ordered Mg₀.₅Zn₀.₅Se (P6₃mc), (101̄0) face, 7.2 Å thick layer | DFT-PBE | electron affinity χ 4.26 eV
β-GaS (P6₃/mmc), ultrathin sheet, 3-layer slab | optB88-vdW | electron affinity χ 3.96 eV
ordered SnS₁.₅Se₀.₅ (Pm), ultrathin sheet, 1L nanosheet | PBE+D3(BJ) (remark: doubtful) | electron affinity χ 5.15 eV
Sr₂CaF₆ (P3̄m1), (112̄0) face, 3.9 Å thick layer | HSE06@PBE | electron affinity χ 0.97 eV
α-GeSe (Pnma), ultrathin sheet, 2-layer slab | r2SCAN+rVV10 | electron affinity χ 3.54 eV [measured: GeSe (Pnma): electron affinity = 4.27 eV (ionisation energy less the band gap)]
FeSbO4 (I41md), (110) surface, 9.4 Å film | DFT-PBE | electron affinity χ 5.98 eV
trigonal Te (P3₁21), (0001) face, 6.0 Å thick layer | HSE03 | electron affinity χ 4.77 eV [measured: Te (P3121): electron affinity = 4.6 eV]
SnSSe (C2/m), ultrathin sheet, 3-layer slab | PBE0@PBE | electron affinity χ 4.72 eV
wurtzite ZnSe (P63mc), (11-20) surface, 6.1 Å film | DFT-PBE | electron affinity χ 3.71 eV [measured: ZnSe (cubic, F-43m): electron affinity = 4.09 eV]
CsI (Fm3̄m), (001) face, 7.8 Å thick layer | DFT-PBE | electron affinity χ 0.88 eV [measured: CsI (Pm-3m): electron affinity = 0.1 eV]
LaAgO₂ (P6₃/mmc), (112̄0) face, 5.8 Å thick layer | PBE+D3(BJ) | electron affinity χ 1.47 eV
ordered Ga₀.₅Al₀.₅P (P3m1), (112̄0) face, 5.8 Å thick layer | DFT-PBE | electron affinity χ 4.55 eV
BaCa₂F₆ (P3̄m1), (101̄0) face, 14.0 Å thick layer | DFT-PBEsol | electron affinity χ 1.12 eV
ordered Sn₀.₂₅Si₀.₇₅ (R3m), (112̄0) face, 4.0 Å film with H-terminated surfaces | WC | electron affinity χ 2.98 eV
LaTaO₄ (Cmc2₁), (010) face, 15.0 Å thick layer | DFT-PBE | electron affinity χ 2.80 eV
1T-HfS2 (P-3m1), sheet, 4 layers | DFT (LDA) | electron affinity χ 5.64 eV